| Compound | Symmetry | System | measured | Theory | Remark | Top optical phonon [cm⁻¹] |
|---|---|---|---|---|---|---|
| Nb5Cu | P4/mmm | - | - | PBEsol | without LO-TO splitting | 230 |
| K<sub>4</sub>ZnSb<sub>2</sub> | R-3m | - | - | PBEsol | without LO-TO splitting | 279 |
| anatase titanium dioxide | - | +1.5% uniaxial strain along [100] | unstrained TiO2 (anatase, I41/amd): highest zone-centre phonon = 639 cm⁻¹ (powder, Raman) | r2SCAN | without LO-TO splitting | 628 |
| Ag2InAlSe4 | I-4 | - | - | PBEsol | without LO-TO splitting | 340 |
| SrPb2O2I2 | C2/m | - | - | optB88-vdW | without LO-TO splitting | 387 |
| Pb<sub>4</sub>CGe<sub>3</sub> | P-4m2 | +3% biaxial strain in the (001) plane, other dimensions held | - | rev-vdW-DF2 | without LO-TO splitting | 322 |
| C40 CrSi2 | P6222 | - | highest zone-centre phonon = 456 cm⁻¹ (single crystal, 295 K, circularly polarised Raman) | PBEsol | without LO-TO splitting | 483 |
| RbBeSb | P-6m2 | - | - | PET-OMAD-S (machine-learned potential) | without LO-TO splitting | 484 |